crystal & space group & case & measured & functional & remark & result \\
\hline
HgP$_2$ & P6$_3$/mmc & - & - & rSCAN & - & theoretical maximum gap around the Fermi energy 0.463 eV; theoretical gap between the highest occupied and lowest unoccupied levels 0.463 eV \\
Al7P3AsSb3 & R3m & N substituting for P (site 2 of 3), 1 in 9 & - & TASK & - & theoretical maximum gap around the Fermi energy 0.342 eV; theoretical gap between the highest occupied and lowest unoccupied levels 0.342 eV \\
CuGd$_2$O$_{14}$S$_2$Te$_2$ & P$\bar{1}$ & neutral V$_{\mathrm{O}}$ defect (site 3 of 7), 42 atoms/cell & - & DFT-HSE06 & doubtful & theoretical maximum gap around the Fermi energy 3.637 eV \\
ilmenite-type ZnSiO3 & R-3 & B substituting for Si, 1 in 8 & - & BEEF-vdW & - & theoretical maximum gap around the Fermi energy 3.092 eV; theoretical gap between the highest occupied and lowest unoccupied levels 0.000 eV \\
Br$_4$CdMn & R$\bar{3}$m & Ga$_{\mathrm{Mn}}$ defect, site fraction 1/4 & - & DD-RSH-CAM & doubtful: the moment doesn't fit the electron count, so bands are partly filled on this k-mesh & theoretical maximum gap around the Fermi energy 1.833 eV; theoretical gap between the highest occupied and lowest unoccupied levels 0.000 eV; net spin magnetization integrated over the cell 14.5 μB; highest spin moment of any atom 4.675 μB \\
chalcopyrite-type P$_2$SiZn & - & - & band gap 2.1 eV (chalcopyrite, earlier experiments on single crystals) & DFT-HSE06 & - & theoretical maximum gap around the Fermi energy 1.998 eV; theoretical gap between the highest occupied and lowest unoccupied levels 1.998 eV \\
Br$_4$InK$_2$Na & P2/m & - & - & DFT-HSE06 & - & theoretical maximum gap around the Fermi energy 3.708 eV; theoretical gap between the highest occupied and lowest unoccupied levels 3.708 eV \\
Na3Ca2TaO6 & Fddd & Cl substituting for O (site 1 of 2), 1 in 12 & - & DFT-r2SCAN & - & theoretical maximum gap around the Fermi energy 3.881 eV; theoretical gap between the highest occupied and lowest unoccupied levels 0.252 eV \\
Ge$_6$Si$_5$Sn & P2 & neutral Sn$_{\mathrm{Ge}}$ defect (next to 4 Si), 24 atoms/cell & - & PBE0 & - & theoretical maximum gap around the Fermi energy 1.490 eV; theoretical gap between the highest occupied and lowest unoccupied levels 1.490 eV \\
Ba$_2$Se$_3$Zn & Pnma & - & - & DFT-HSE06 & - & theoretical maximum gap around the Fermi energy 2.658 eV; theoretical gap between the highest occupied and lowest unoccupied levels 2.658 eV \\
NbSe2Br2 & C2/m & Te substituting for Se (site 1 of 2), 1 in 20 & - & r²SCAN+D3(BJ)-ATM & - & theoretical maximum gap around the Fermi energy 0.977 eV; theoretical gap between the highest occupied and lowest unoccupied levels 0.977 eV \\
AgAuGa$_2$Se$_4$ & I$\bar{4}$ & - & - & HSE12+SOC & - & theoretical maximum gap around the Fermi energy 1.054 eV; theoretical gap between the highest occupied and lowest unoccupied levels 1.054 eV \\